Computed values

BeCdSn$_2$Sb$_4$ (I-4) by r2SCAN (remark: without LO-TO splitting) => highest phonon wavenumber at q = 0 (without LO–TO splitting) 445 cm-1
Sc$_2$NbVSi$_2$ (P-4m2) by WC => DOS within ~0.4 eV of E$_F$ 0.838 states/eV per atom, DOS spin polarization near E$_F$ 0.46 %
AuGaTe2 (I-42d), on the lattice of AuInTe2 by r2SCAN => lowest q = 0 optical phonon frequency ν$_{opt}$ (minus sign if imaginary) 16.88 cm-1
Sr$_2$Li$_2$HfSe$_5$ (C2/m) by r2SCAN+D3(BJ) => calculated band-gap energy 0.97 eV
PbRuTeO$_6$ (P312) by CAM-B3LYP => maximum spin magnetic moment on a single atom 1.343 μ_B
SrLa2Hg3 (P4/mmm) by LDA => formation enthalpy -0.60 eV per atom
NbRh (P4/mmm), +1.6% (100) biaxial strain by r2SCAN => atomic volume 15.9 Å3/atom; vs experiment: unstrained NbRh (P4/mmm): volume 15.38 Å³/atom (diffraction)
LaScGa$_2$ (P4/mmm), +1% [001] uniaxial strain by HISS => lowest q = 0 optical phonon frequency ν$_{opt}$ (minus sign if imaginary) 85.71 cm-1
Zr$_7$In (Fm-3m) by PBEsol (remark: doubtful) => electrical resistivity at 300 K 89.3 μΩ·cm
ZnPtH$_6$ (R-3) by PBEsol (remark: without LO-TO splitting) => highest phonon wavenumber at q = 0 (without LO–TO splitting) 2111 cm-1
CsRbCd$_2$Bi$_2$ (P4mm) by r2SCAN+SOC => formation enthalpy -0.43 eV per atom
Cd6Ga2N (Fm-3m) by PBEsol (remark: without LO-TO splitting) => highest phonon wavenumber at q = 0 (without LO–TO splitting) 324 cm-1
Ag$_2$CdSnSTe$_3$ (Cm) by PBEsol => formation enthalpy -0.19 eV per atom
TiV$_2$Si$_2$C$_5$ (P3m1), at the lattice parameters of TiNb$_2$Si$_2$C$_5$ by HSE06 (remark: without LO-TO splitting) => highest phonon wavenumber at q = 0 (without LO–TO splitting) 736 cm-1
Mn$_2$CoGa (P4mm) by HSE06 (remark: doubtful: it relaxed to a cell whose proportions differ from the given one's by over 8%) => magnetization M 2.52 μB/atom; vs experiment: Mn2CoGa (F-43m): saturation moment per atom 0.5125 μB (polycrystal, 5 K, SQUID VSM magnetisation)
Rb$_2$AuCl (Cmcm), uniaxial strain ∥ [010]: +2.4%, transverse dimensions constant by PBEsol => lowest q = 0 optical phonon frequency ν$_{opt}$ (minus sign if imaginary) 23.69 cm-1
Zr$_2$Nb$_2$CN$_3$ (Cmmm) by PET-OMat-S (machine-learned potential) => atomic volume 11.8 Å3/atom
silver aluminum sulfide (P3m1) by AFQMC => E$_{coh}$ per atom 4.000 eV per atom
YGe$_3$ (Cmcm), -1% [010] uniaxial strain by r2SCAN => first-shell Y bond distance (max.) 3.243 Å, mean strain normal to the load axis 0.235 %
CdNi$_2$Ga (P4/mmm), at the lattice parameters of MgNi$_2$Ga by HSE06 => calculated band-gap energy 0.00 eV
WTiC (P-3m1) by PET-MAD-S 1.6 (machine-learned potential) (remark: without LO-TO splitting) => highest phonon wavenumber at q = 0 (without LO–TO splitting) 656 cm-1
ZnCd$_5$O$_6$ (R32) by HSE06 => calculated band-gap energy 1.16 eV; vs experiment: ZnCd5O6 (alloy, Fm-3m): band gap 1.09 eV (film, ARPES)
rutile germanium dioxide, +2% (110) biaxial strain by PBEsol => atomic volume 9.8 Å3/atom; vs experiment: unstrained GeO2 (P42/mnm): volume 9.26 Å³/atom (diffraction)
Sr$_2$ZnO$_2$Br$_2$ (C2/m), +1% (100) biaxial strain by r2SCAN => lowest q = 0 optical phonon frequency ν$_{opt}$ (minus sign if imaginary) 59.06 cm-1, average high-frequency dielectric constant 3.474, mean long-wavelength refractive index 1.864
alpha-PbO2-type SnO2 (Pbcn), +2.4% biaxial strain in the (001) plane, other dimensions held by PBEsol => lowest q = 0 optical phonon frequency ν$_{opt}$ (minus sign if imaginary) 132.7 cm-1
cesium selenide (Fm-3m), at the lattice parameters of Cs$_2$S by revM11 => calculated E$_g$ (direct) 6.570 eV
TiVMoCu (F-43m) by HSE06 => DOS within ~0.2 eV of E$_F$ 0.856 states/eV per atom, average v$_F$ 3.322 10⁵ m/s
Be$_3$HgS$_3$Se (R3m) by PET-MAD-S 1.6+D3(BJ) (machine-learned potential) (remark: without LO-TO splitting) => highest phonon wavenumber at q = 0 (without LO–TO splitting) 645 cm-1
BaAuSn (P-6m2) by OFR2 => formation enthalpy -0.75 eV per atom
La2SiO5 (I41/amd) by GW (G0W0@PBEsol) => calculated band-gap energy 4.03 eV; vs experiment: La2SiO5 (P21/c): optical gap 4.94 eV (undoped, indirect Tauc plot, diffuse reflectance)
Cs$_4$H$_4$SeS$_3$ (Cm) by r2SCAN+D3(BJ)-ATM (remark: doubtful) => m$_h$* (harmonic average over directions) 1.268 mₑ
CsRbAgSb (Ama2), +3% biaxial strain in the (001) plane, other dimensions held by r2SCAN => low-frequency dielectric constant 12.3